First-principles data

formula; space group; case; method; remark; result; experimental value
Cd3Al2Te6; R3; -; MACE-MPA-0 (machine-learned potential); -; E_form -0.5 eV per atom; -
BiSbO3; Pna21; -; SevenNet-l3i5 (machine-learned potential); -; average volume per atom 19 Å³ per atom; -
Mo3Zn; Pm-3n; -; r2SCAN meta-GGA; -; "total EPC strength λ 0.646; electron mean free path λ (300 K) 2.289 nm"; -
KTlSr2Br6; R3; -; DFT (PBEsol); -; "G_Hill 5.48 GPa; Young's modulus (Voigt–Reuss–Hill average) 15.00 GPa; elastic stiffness constant C11 29.22 GPa; elastic stiffness constant C12 19.28 GPa; elastic stiffness constant C13 15.50 GPa"; -
YLuNbAsO8; I-4m2; -; r2SCAN meta-GGA; without LO-TO splitting; top zone-centre optical mode 921 cm⁻¹; -
hafnium silicate (HfSiO4); I41/amd; +1.5% uniaxial strain along [001]; HSE06 hybrid DFT; -; "unit-cell parameter a 6.561 angstrom; c 6.049 angstrom; density ρ 6.902 g/cm^3; avg. NN distance rNN 1.708 angstrom; shortest Si nearest-neighbour distance 1.626 angstrom; first-shell Si bond distance (max.) 1.626 angstrom"; "unstrained HfSiO4 (hafnon, zircon type, I41/amd): a = 6.58, c = 5.98 Å (X-ray diffraction); unstrained HfSiO4 (zircon type (hafnon), I41/amd): density 6.97 g/cm³ (synthetic)"
Zn2ZrO4; Fd-3m; -; r2SCAN meta-GGA; -; average volume per atom 12 Å³ per atom; -
HgZn4STe4; R3m; +1% uniaxial strain along [1-100], other dimensions held; r²SCAN50+SOC; -; "calculated smallest direct gap 2.674 eV; energy difference ΔE with respect to the unstrained lattice 0.773 meV/atom; stress along the uniaxial loading direction (positive for tension) 0.885 GPa"; -
Rh3AgGa2; P2/m; -; optPBE-vdW; -; density of states N(E) averaged over approximately EF ± 0.2 eV 0.580 states/eV per atom; -
TiMo4; R-3m; -; HSE06 hybrid DFT; -; average volume per atom 15 Å³ per atom; -
Ta2NiAl3; P63/mmc; -; DFT (PBEsol); -; "lowest ω_opt(Γ) (< 0 if imaginary) 113.2 cm⁻¹; 300 K lattice-scattering resistivity in the basal plane 31.86 micro-ohm cm; 300 K lattice-scattering resistivity along c 8.667 micro-ohm cm; total EPC strength λ 0.129; electron mean free path λ (300 K) 15.03 nm"; -
Ga5Al2SbAs6; R3m; +3% uniaxial strain along [11-20], other dimensions held; DFT (PBEsol); -; lowest ω_opt(Γ) (< 0 if imaginary) 31.37 cm⁻¹; -
CsHg2GaSe4; I222; -; r2SCAN meta-GGA; -; calculated smallest direct gap 1.736 eV; -
CsAuZnSe2; Cmme; -; DFT (PBEsol); -; "vt (polycrystal) 1.215 km/s; Debye temperature from elastic constants 133.3 K"; -
Ta2WCo; Fm-3m; on the lattice of Ta2WRu; r2SCAN meta-GGA; without LO-TO splitting; top zone-centre optical mode 198 cm⁻¹; -
1T-NbTe2; P-3m1; -1.5% uniaxial strain along [1-100]; HSE06+D3(BJ); -; average volume per atom 24 Å³ per atom; unstrained NbTe2 (C2/m): volume 26.20 Å³/atom (diffraction)